Calculated properties

C$_2$NS$_2$Cl$_3$ (P$\bar{1}$, triclinic) was studied in r2SCAN+D3, where its volume equals 20 Å^3/atom. In the lab, C2NS2Cl3 (P212121) shows a volume of 20.87 Å³/atom (193 K, diffraction).

Ca$_3$MgCo$_2$Ni$_6$ (R3m, rhombohedral) was studied in r2SCAN meta-GGA, where its volume equals 15 Å^3/atom.

Within r2SCAN meta-GGA, Zr$_2$CS (P$\bar{6}$m2, hexagonal) is found to have a volume of 16 Å^3/atom. Experimentally, Zr2CS (P63/mmc) has a volume of 15.12 Å³/atom (diffraction).

LaPtSb (R3m) was studied in r2SCAN meta-GGA, where its volume equals 27 Å^3/atom.

Within r2SCAN meta-GGA, Li$_6$Ca$_3$Mg$_2$O$_8$ (R3m, rhombohedral) is found to have a volume of 10 Å^3/atom.

LaCu4Mn3O12 (Im-3) was studied in r2SCAN meta-GGA, where its volume equals 10 Å^3/atom.

Within r2SCANh, Lu$_2$MgTiO$_6$ (P2$_1$/c, monoclinic) is found to have a volume of 11 Å^3/atom.

Ca$_4$Bi$_2$N (I4/mmm, tetragonal) was studied in GGA-PBE, where its volume equals 27 Å^3/atom.

tetragonal Sr$_2$FeReO$_6$ was studied in r2SCAN meta-GGA, where its volume equals 12 Å^3/atom.

Zr$_3$Mn$_3$C (Fd$\bar{3}$m, cubic) was studied in r2SCAN meta-GGA, where its volume equals 17 Å^3/atom.

La2Mn2Si2C (C2/m) was studied in r2SCAN meta-GGA, where its volume equals 19 Å^3/atom.

Within r2SCAN+U, Pb$_6$Fe$_2$O$_9$ (I4/mmm, tetragonal) is found to have a volume of 19 Å^3/atom.

Within GGA-PBE, NaCrTe$_2$ (R$\bar{3}$m, rhombohedral) is found to have a volume of 27 Å^3/atom.

Within r2SCAN+U, BaBeCoO4 (P63) is found to have a volume of 14 Å^3/atom.

Ti$_2$TcSi$_6$ (C222, orthorhombic) was studied in r2SCAN meta-GGA, where its volume equals 13 Å^3/atom.

Na$_3$Cd$_2$IrO$_6$ (C2/m, monoclinic) was studied in GGA-PBE, where its volume equals 13 Å^3/atom. Experimentally, it has a volume of 12.34 Å³/atom (diffraction).

KLi$_2$FeO$_4$ (I$\bar{4}$2m, tetragonal) was studied in GGA-PBE, where its volume equals 13 Å^3/atom.

YTaVB$_6$ (P6mm, hexagonal) was studied in GGA-PBE, where its volume equals 10 Å^3/atom.

GaAsO$_3$ (R$\bar{3}$, rhombohedral) was studied in r2SCAN meta-GGA, where its volume equals 14 Å^3/atom.

Within r2SCAN+U, Ag3Co2F7 (Imm2) is found to have a volume of 13 Å^3/atom.

Mn2Ir4AlGe (P4/mmm) was studied in r2SCAN meta-GGA, where its volume equals 14 Å^3/atom.

Within r2SCAN+rVV10, RuOF3 (I4/m) is found to have a volume of 12 Å^3/atom.

Within r2SCAN meta-GGA, Ta$_3$Os$_3$SiB$_2$ (P$\bar{6}$2m, hexagonal) is found to have a volume of 13 Å^3/atom.

K2PtS2 (Immm) was studied in HSE06 hybrid DFT, where its volume equals 24 Å^3/atom. In experiments on it, the volume is 23.82 Å³/atom (diffraction).